Simulation summary

DFT (PBEsol) run on AgCuAl₃ (space group Cm), [100] axis strained uniaxially by +2.4% finished: mean density of states in a window of roughly ±0.2 eV centred on E_F = 0.327 states/eV per atom, E_strain = 1.440 meV/atom, σ_uniaxial (tensile > 0) = 1.218 GPa
revPBE run on Hf2ZrMoN4 (space group P3m1), at 10 GPa finished: mean density of states in a window of roughly ±0.2 eV centred on E_F = 0.382 states/eV per atom
SCAN run on L12 ZrIr3 (space group Pm-3m) finished: mean density of states in a window of roughly ±0.2 eV centred on E_F = 0.615 states/eV per atom, average Fermi velocity = 5.444 10⁵ m/s
TPSS run on Hf₂Nb₃C₂N₃ (space group R3m), at p = 6 GPa finished: mean density of states in a window of roughly ±0.2 eV centred on E_F = 0.306 states/eV per atom
LDA (VWN) run on MnIr2Au (space group Pmm2) (remark: not the ground state) finished: mean density of states in a window of roughly ±0.2 eV centred on E_F = 1.031 states/eV per atom, average Fermi velocity = 2.615 10⁵ m/s, spin polarization around the Fermi energy = -2.63 %, maximum site-projected spin moment = 3.235 μ_B
BLYP run on WMoN2 (space group P-6m2), -1% biaxial strain in the (0001) plane finished: mean density of states in a window of roughly ±0.2 eV centred on E_F = 0.611 states/eV per atom, average Fermi velocity = 5.707 10⁵ m/s, E_strain = 4.069 meV/atom, ⟨σ_∥⟩ (tension positive) = -5.853 GPa
revPBE run on CSi₂ (space group P3m1) finished: mean density of states in a window of roughly ±0.2 eV centred on E_F = 0.199 states/eV per atom
DFT (PBEsol) run on Ti₄Al₂CN (space group P3̄m1), [11̄00] axis strained uniaxially by -0.5% finished: mean density of states in a window of roughly ±0.2 eV centred on E_F = 0.450 states/eV per atom, E_strain = 0.304 meV/atom, σ_uniaxial (tensile > 0) = -1.402 GPa
r2SCAN meta-GGA run on La₂PtO₄ (space group I4/mmm), at p = 2 GPa (remark: doubtful) finished: mean density of states in a window of roughly ±0.2 eV centred on E_F = 0.208 states/eV per atom
rev-vdW-DF2 run on GeCdSeTe (space group P6̄m2), constrained to the GeZnSeTe lattice finished: mean density of states in a window of roughly ±0.2 eV centred on E_F = 0.575 states/eV per atom
r²SCAN+rVV10 run on HfTiN2 (space group P4/mmm), at 10 GPa finished: mean density of states in a window of roughly ±0.2 eV centred on E_F = 0.367 states/eV per atom, average Fermi velocity = 8.086 10⁵ m/s
DFT (PBE) run on Mg₂Bi (space group Fm3̄m) finished: mean density of states in a window of roughly ±0.2 eV centred on E_F = 0.712 states/eV per atom, average Fermi velocity = 6.840 10⁵ m/s, intraband plasma frequency ω_p (isotropic average) = 5.671 eV, ρ_0λ averaged over transport directions = 11.11 10⁻¹⁶ Ω m²
DFT (PBE) run on NiFe (space group Pm3̄m) finished: mean density of states in a window of roughly ±0.2 eV centred on E_F = 1.576 states/eV per atom, average Fermi velocity = 2.450 10⁵ m/s, spin polarization around the Fermi energy = -81.58 %, maximum site-projected spin moment = 2.790 μ_B, energy difference ΔE with respect to the P4/nmm phase = 98.77 meV/atom; vs lab value: Fe0.5Ni0.5 (alloy, Fm-3m): ordered moment 2.6 μB (for Fe, neutron diffraction and magnetometry)
DFT (PBE) run on L10 CoPt (space group P4/mmm) finished: mean density of states in a window of roughly ±0.2 eV centred on E_F = 1.139 states/eV per atom, average Fermi velocity = 3.794 10⁵ m/s, spin polarization around the Fermi energy = -64.51 %, maximum site-projected spin moment = 1.905 μ_B; vs lab value: ordered moment 1.7 μB (for Co, on a powder)
WC run on Ta₃WHfC₅ (space group Imm2), constrained to the Ta₃WVC₅ lattice finished: mean density of states in a window of roughly ±0.2 eV centred on E_F = 0.311 states/eV per atom
DFT (PBE) run on W4Mo3 (space group C2/m) finished: mean density of states in a window of roughly ±0.2 eV centred on E_F = 0.532 states/eV per atom
r2SCAN meta-GGA run on MoRu (space group P-6m2), -2% uniaxial strain along [11-20] finished: mean density of states in a window of roughly ±0.2 eV centred on E_F = 0.798 states/eV per atom, average Fermi velocity = 5.471 10⁵ m/s
DFT-LDA run on RuAg (space group R3̄m) finished: mean density of states in a window of roughly ±0.2 eV centred on E_F = 1.259 states/eV per atom, average Fermi velocity = 3.797 10⁵ m/s, maximum site-projected spin moment = 0.000 μ_B
DFT (PBEsol) run on D023 HfAl₃, [001] axis strained uniaxially by +1% finished: mean density of states in a window of roughly ±0.2 eV centred on E_F = 0.274 states/eV per atom, E_strain = 0.891 meV/atom, σ_uniaxial (tensile > 0) = 1.922 GPa
DFT (PBEsol) run on AlCu (space group P4/mmm), -2.25% uniaxial strain along [110], other dimensions held finished: mean density of states in a window of roughly ±0.2 eV centred on E_F = 0.324 states/eV per atom, average Fermi velocity = 9.161 10⁵ m/s, E_strain = 5.269 meV/atom, σ_uniaxial (tensile > 0) = -5.504 GPa
WC run on beta-brass (CuZn) (space group Pm-3m) finished: mean density of states in a window of roughly ±0.2 eV centred on E_F = 0.245 states/eV per atom, average Fermi velocity = 13.50 10⁵ m/s
DFT (PBE) run on Ir finished: mean density of states in a window of roughly ±0.2 eV centred on E_F = 0.936 states/eV per atom, average Fermi velocity = 7.768 10⁵ m/s, isotropic shear modulus μ (Hill approximation) = 221.9 GPa, Young's modulus (Voigt–Reuss–Hill average) = 549.8 GPa, elastic modulus C11 = 589.6 GPa, elastic modulus C12 = 231.4 GPa; vs lab value: shear modulus 210 GPa (fcc), Young's modulus 530 GPa (fcc, approximate), C11 600 GPa (fcc, single crystal, 298 K), C12 242 GPa (single crystal, 300 K)
r²SCAN+D3(BJ) run on ErNb (space group P-6m2) finished: mean density of states in a window of roughly ±0.2 eV centred on E_F = 2.928 states/eV per atom, average Fermi velocity = 1.422 10⁵ m/s, spin polarization around the Fermi energy = -67.24 %, maximum site-projected spin moment = 2.766 μ_B
DFT (PBEsol) run on CoNiAl2 (space group P2/m), +1.5% biaxial strain in the (010) plane, other dimensions held finished: mean density of states in a window of roughly ±0.2 eV centred on E_F = 0.721 states/eV per atom, average Fermi velocity = 3.291 10⁵ m/s, spin polarization around the Fermi energy = -37.89 %, maximum site-projected spin moment = 0.718 μ_B, E_strain = 6.067 meV/atom, ⟨σ_∥⟩ (tension positive) = 5.266 GPa